{"formula": "Be₃Zn₃Se₅Te", "sg": "P3m1, #156", "xc": "DFT-HSE06", "formation energy from the elements [eV atom⁻¹]": -0.8}
{"formula": "YRu₂GeP", "sg": "I4mm, #107", "xc": "DFT-PBEsol", "formation energy from the elements [eV atom⁻¹]": -0.9}
{"formula": "LuFeC₂", "sg": "P4/nmm, #129", "xc": "HSE03", "magnetic moment per atom [μB per atom]": 0.4}
{"formula": "Sb3AuO6", "sg": "P2/m", "xc": "DFT-r2SCAN", "harmonic mean of the directional hole effective masses [m₀]": 1.534}
{"formula": "InAs", "sg": "Cmcm", "xc": "DFT-PBEsol", "V/N [A^3/atom]": 23, "measured": "InAs (F-43m): volume = 27.79 Å³/atom (diffraction)"}
{"formula": "Au3Cu", "sg": "Pmmn", "xc": "DFT-r2SCAN", "mean density of states in a window of roughly ±0.2 eV centred on E_F [states/eV per atom]": 0.276, "relative energy E_rel (reference: Pm3̄m structure) [meV/atom]": 10.31}
{"formula": "ScSe4", "sg": "P4/mcc", "xc": "DFT-PBEsol", "remark": "without LO-TO splitting", "highest Γ-point phonon frequency [cm-1]": 264}
{"formula": "Sc₅Sb₄Se", "sg": "I4/m, #87", "case": "+0.75% strain applied along the [100] axis", "xc": "PET-OMAD-S (machine-learned potential)", "E_strained − E_unstrained [meV/atom]": 0.465, "axial stress under uniaxial loading (tensile positive) [GPa]": 0.853}
{"formula": "Na₂LiSbS₄", "sg": "C2, #5", "xc": "DFT-PBEsol", "remark": "doubtful: the cells may differ in a second way, such as a distortion that only some of them made, so their differences needn't come from the stated change", "energy per atom referenced to the I4̄-ordered phase with 100% unlike pairs [meV/atom]": 36.01}
{"formula": "ThBi", "sg": "R3̄m, #166", "case": "-2% strain applied along the [0001] axis", "xc": "DFT-PBEsol", "remark": "doubtful", "E_strained − E_unstrained [meV/atom]": 2.551}
{"formula": "C2H9N5S7", "sg": "P-1", "xc": "r²SCAN+D3(BJ)", "ρ_calc [g/cc]": 1.783, "average nearest-neighbor distance ⟨d_NN⟩ [angstrom]": 1.297, "b lattice parameter [angstrom]": 11.44, "c-axis lattice parameter [angstrom]": 14.08, "avg. 1NN shell distance (S site) [angstrom]": 1.696}
{"formula": "Ni₇Ge", "sg": "P6̄m2, #187", "xc": "DFT-PBEsol", "elastic constant C12 [GPa]": 174.4, "elastic constant C13 [GPa]": 144.2, "elastic constant C33 [GPa]": 378.4, "elastic constant C44 [GPa]": 62.30, "isotropic Poisson ratio (VRH)": 0.339, "aggregate compressional wave velocity V_P [km/s]": 5.899}
{"formula": "BAl4P4As", "sg": "I-4", "xc": "DFT-r2SCAN", "elastic constant C13 [GPa]": 69.17, "elastic constant C33 [GPa]": 159.6, "elastic constant C44 [GPa]": 77.34, "isotropic Poisson ratio (VRH)": 0.241, "empirically estimated Vickers hardness [GPa]": 9.296, "aggregate compressional wave velocity V_P [km/s]": 8.024}
{"formula": "YHCl₂", "sg": "P6₃/mmc, #194", "case": "-0.5% strain applied along the [11̄00] axis", "xc": "r²SCAN+D3(BJ)", "electron effective mass [m₀]": 1.72}
{"formula": "RbCuSi₂", "sg": "P4₂/mmc, #131", "xc": "DFT-PBEsol", "remark": "doubtful: it relaxed to a cell whose proportions differ from the given one's by over 8%", "lowest q = 0 optical phonon frequency ν_opt (minus sign if imaginary) [cm-1]": -70.10}
{"formula": "TiAl3-type VPt₃", "case": "(001) plane strained biaxially by +2.4%", "xc": "DFT-PBEsol", "ε_⊥ (normal to the (001) plane) [%]": -2.762}
{"formula": "PbMgSSe", "sg": "R3m", "case": "at 4 GPa", "xc": "DFT-HSE06", "computed smallest valence-to-conduction band gap at the same k-point [eV]": 1.383}
{"formula": "TaNbNiAl", "sg": "F4̄3m, #216", "xc": "DFT-r2SCAN", "elastic constant C44 [GPa]": 22.56, "isotropic Poisson ratio (VRH)": 0.434, "aggregate compressional wave velocity V_P [km/s]": 4.476, "shear sound speed (polycrystalline) [km/s]": 1.529, "Debye characteristic temperature from elastic data [K]": 208.0}
{"formula": "HfZr₂S₄Se₂", "sg": "P3̄m1, #164", "xc": "DFT-PBEsol", "harmonic mean of the directional hole effective masses [m₀]": 0.297}
{"formula": "AgAuZnSiS₄", "sg": "I4̄, #82", "case": "(001)-plane biaxial strain: +2%, cell clamped out of plane", "xc": "DFT-r2SCAN", "remark": "doubtful", "harmonic mean of the directional hole effective masses [m₀]": 1.052}
{"formula": "GaVO₄ (gallium orthovanadate)", "sg": "C2/m, #12", "case": "constrained to the GaNbO₄ lattice", "xc": "DFT-r2SCAN", "remark": "doubtful", "electron effective mass [m₀]": 2.59}
{"formula": "Rh₄Co₅", "sg": "I4/mmm, #139", "xc": "DFT-r2SCAN", "magnetic moment per atom [μB per atom]": 1.5}
{"formula": "FePtPdNi", "sg": "Pmm2, #25", "xc": "EAM (force field)", "Voigt–Reuss–Hill shear modulus [GPa]": 55.19, "E_VRH [GPa]": 151.5, "isotropic Poisson ratio (VRH)": 0.372, "aggregate compressional wave velocity V_P [km/s]": 4.494, "shear sound speed (polycrystalline) [km/s]": 2.026, "Debye characteristic temperature from elastic data [K]": 290.5}
{"formula": "In₂GaAl₂Sb₅", "sg": "I4̄m2, #119", "xc": "optB88-vdW", "computed energy band gap [eV]": 0.0}